DFT results

- trilithium arsenide (space group P6₃/mmc): GLLB-SC computed smallest direct gap 2.910 eV
- Cd₂ZnS₂Se (space group I-4m2): r2SCAN computed smallest direct gap 1.487 eV
- ZrSi₂O₆ (space group C222): SCAN computed smallest direct gap 5.675 eV
- silicon(IV) oxide (space group P6₃22), +2.4% biaxial strain in the (10-10) plane, other dimensions held: HSE06@PBE computed smallest direct gap 7.142 eV; vs experimental value: unstrained SiO2 (P42/mnm): optical gap = 8.75 eV (single crystal, 290 K, optical absorption threshold)